| Formula | Space group | Method | Remark | Result | experimental value |
|---|---|---|---|---|---|
| ZnMgSeS | P3m1 | r2SCAN meta-GGA | - | volume 23 Å³/atom | - |
| tetragonal YOF | P4/nmm | HSE06 with spin-orbit coupling where it matters, averaged at 300 K, over all directions | - | mean hole mass in HSE06 1.73 mₑ | - |
| BaGa2O3S | Imm2 | Boltzmann equation in r²SCAN | - | share of the lattice thermal conductivity that is tunnelling between modes at 300 K by the Boltzmann equation in r2SCAN 20.09 %; ratio of the lattice thermal conductivity in r2SCAN at 300 K in the best direction to that in the worst 1.68; lattice thermal conductivity in r2SCAN at 300 K in the worst direction 1.26 W/(m K); mean width of the phonons, as a share of their frequency, in r2SCAN at 300 K 4.3 %; mean lattice thermal conductivity at 300 K by the Boltzmann equation in r2SCAN 1.67 W/(m K) | - |
| Y-Ni compound Y<sub>2</sub>Ni | C2/m | r2SCAN meta-GGA | the magnetic order is undecided | largest atomic moment 0.09 μB; magnetisation 0.08 T; size of the spin polarisation at Fermi level 27 % | - |
| ZnNa<sub>2</sub>SiO<sub>4</sub> | Pc | r2SCAN meta-GGA | - | volume 12 Å³/atom | volume = 12.51 Å³/atom (diffraction) |
| magnesium arsenide MgAs<sub>2</sub> | I4<sub>1</sub>22 | AMSET without the carriers' screening of phonons (r²SCAN's bands fitted to HSE06's, with spin-orbit coupling) | - | share of polar phonons in the pure crystal's scattering of electrons at 600 K 99 %; ratio of the best axis's peak power factor with electrons at 600 K by AMSET to the worst axis's at that doping 1.8; peak power factor with electrons at 600 K by AMSET along the best axis 10.6 μW/(cm K²); conductivity with 10¹⁹ electrons per cm³ at 600 K by AMSET 213 S/cm; mobility with 10¹⁹ electrons per cm³ at 600 K by AMSET 133 cm²/(V s) | - |
| Hg3GeO4 | P1 | r2SCAN meta-GGA | without LO-TO splitting | highest zone-center phonon 781 cm-1 | - |
| NdCu₄Ag | F4̄3m, No. 216 | r2SCAN meta-GGA | - | formation energy -0.2 eV/atom | - |
| SrC<sub>2</sub>O<sub>2</sub>N<sub>2</sub> | Cc | r2SCAN meta-GGA | - | bulk modulus 59 GPa | - |
| chromium iridium oxide CrIrO<sub>4</sub> | I4<sub>1</sub>md | r2SCAN meta-GGA | - | shear modulus 109 GPa; Young's modulus 286 GPa | - |
| palladium telluride PdTe<sub>2</sub> | P-3m1 | r2SCAN meta-GGA | - | ratio of the second-greatest to the greatest of the three principal plasma energies 1; share of sunlight that a flat surface absorbs 24 %; plasmonic quality −ε1/ε2 at 1064 nm 0.33; reflectance at 1064 nm 71 %; contrast of the reflectance between polarisations at 1064 nm 8 points | - |
| Ag<sub>2</sub>GeO<sub>3</sub> | P2<sub>1</sub>2<sub>1</sub>2<sub>1</sub> | perturbation theory (r²SCAN) | - | electronic permittivity, as AMSET was given it 5.4 | - |